First-principles data

- BaPd(IO$_3$)$_4$ (space group P1): r²SCAN+D3 volume 16.3 Å³ per atom [lab value: volume = 16.60 Å³/atom (293 K, diffraction)]
- rhodochrosite (manganous carbonate) (space group R-3c): rev-vdW-DF2 spin moment of Mn 4.15 μB [lab value: ordered moment = 5 μB (calcite, for Mn)]
- CsTmZnTe3 (space group Cmcm): revPBE lattice constant a 4.465 Å, lattice constant b 17.811 Å, lattice constant c 11.787 Å [lab value: a = 4.347, b = 16.712, c = 11.516 Å (153 K, diffraction, on the paper's own axes)]
- alpha-calcium metal: HSE06+D3 lattice constant a 5.470 Å [lab value: a = 5.56 Å (α, fcc, 298 K)]
- B2 LuIr (space group Pm-3m): r²SCAN0 spin moment of Ir 0.28 μB
- NaMgF3 (space group Pnma): r2SCAN meta-GGA volume 11.1 Å³ per atom [lab value: volume = 11.16 Å³/atom (75 K, diffraction)]
- inverse spinel NiFe2O4 (space group Imma): HSE06 hybrid DFT (remark: the highest of several in any direction) LO phonon at Γ 712 cm⁻¹
- La$_3$CuO$_2$S$_3$ (space group Pnma), at the r2SCAN geometry: r²SCAN0 computed least direct gap 2.72 eV
- siderite (FeCO3) (space group R-3c): HSE06 hybrid DFT electronic permittivity 3.17
- rutile magnesium difluoride: r²SCAN0 static dielectric constant 5.0 [lab value: static permittivity = 5.29 (at 300 K, by the two-fluid substitution method, on a polycrystal)]
- orthorhombic palladium diselenide: optB88-vdW lattice constant a 5.876 Å, lattice constant b 5.991 Å, lattice constant c 7.573 Å [lab value: a = 5.72, b = 5.8, c = 7.67 Å (diffraction, on the paper's own axes)]
- caesium hexafluorohafnate (space group P-3m1): PBE0 (remark: without LO-TO splitting) highest zone-center phonon frequency 580 cm⁻¹
- BaTm$_2$ZnO$_5$ (space group Pnma): r²SCAN+D4 volume 13.2 Å³ per atom [lab value: volume = 13.57 Å³/atom (diffraction)]
- marcasite-type osmium diphosphide: HSE06 hybrid DFT formation energy -0.70 eV per atom [lab value: formation enthalpy = -33 kcal/mol, or -0.477 eV/atom (298 K)]
- titanium(III) oxide chloride (space group Pmmn): optB88-vdW isotropic shear modulus 31.3 GPa, isotropic Young's modulus 75.4 GPa, isotropic Poisson's ratio 0.204, elastic constant C11 151 GPa, elastic constant C12 7.0 GPa, elastic constant C13 18.0 GPa
- CsCl-type CsI (space group Pm-3m): HSEsol (remark: of the electrons alone, at long wavelengths) refractive index 1.79, birefringence 0.000 [lab value: refractive index = 1.84 (at 420 nm, Na-activated scintillator)]
- cubic perovskite TlMnCl3 (space group Pm-3m): DFT (PBEsol) elastic constant C33 68.9 GPa, elastic constant C44 17.4 GPa, elastic constant C66 17.4 GPa
- K$_2$ZnSn$_2$Se$_6$ (space group P4/ncc): r2SCAN meta-GGA lattice constant a 8.290 Å, lattice constant c 19.695 Å [lab value: a = 8.151, c = 19.57 Å (293 K, diffraction)]
- C16 Zr$_2$Ni: DFT (PBEsol) lattice constant a 6.430 Å, lattice constant c 5.138 Å [lab value: a = 6.483, c = 5.267 Å (CuAl2 (C16) type, 298 K)]
- A15 V$_3$Sn: r2SCAN meta-GGA volume 16.0 Å³ per atom [lab value: volume = 15.39 Å³/atom (diffraction)]
- cubic sodium monosulfide: rVV10 lattice constant a 6.520 Å [lab value: a = 6.526 Å (antifluorite)]
- chromium germanium carbide MAX phase: rVV10 lattice constant a 2.971 Å, lattice constant c 12.051 Å [lab value: a = 2.954, c = 12.107 Å (295 K, powder XRD)]
- Zn2In2S5 (space group R3m): AM05 volume 21.9 Å³ per atom [lab value: volume = 22.00 Å³/atom (diffraction)]
- Ba$_2$ZnV$_2$O$_8$ (space group P2$_1$/c): r2SCAN meta-GGA formation energy -2.84 eV per atom
- hcp zirconium: r2SCAN meta-GGA longitudinal speed of sound 4.81 km/s, transverse speed of sound 2.51 km/s, Debye temperature 291 K [lab value: longitudinal speed of sound = 4.77 km/s (ultrasonic), transverse speed of sound = 2.357 km/s (hcp, polycrystal, 97.6% purity, textured), Debye temperature = 291 K (calorimetric, low-temperature limit)]
- Sr2Bi2O5 (space group Pnma): HSE06+D3 computed band gap 3.20 eV
- rock-salt CsF (space group Fm-3m): r²SCANh volume 27.0 Å³ per atom [lab value: volume = 27.11 Å³/atom (diffraction)]
- LiZnP (space group F-43m): r²SCANh volume 15.5 Å³ per atom [lab value: volume = 16.08 Å³/atom (diffraction)]
- ferroelectric lithium metaniobate (space group R3c): SCAN computed band gap 4.02 eV [lab value: band gap = 4.0 eV (approximate)]
- Ni$_2$Mo$_3$O$_8$ (space group P6$_3$mc): vdW-DF2 formation energy -1.84 eV per atom
- diamond cubic elemental silicon (space group Fd-3m): vdW-DF2 lattice constant a 5.537 Å [lab value: a = 5.431 Å (298 K)]
- 3C-carborundum: BEEF-vdW lattice constant a 4.372 Å [lab value: a = 4.359 Å (3C, 300 K)]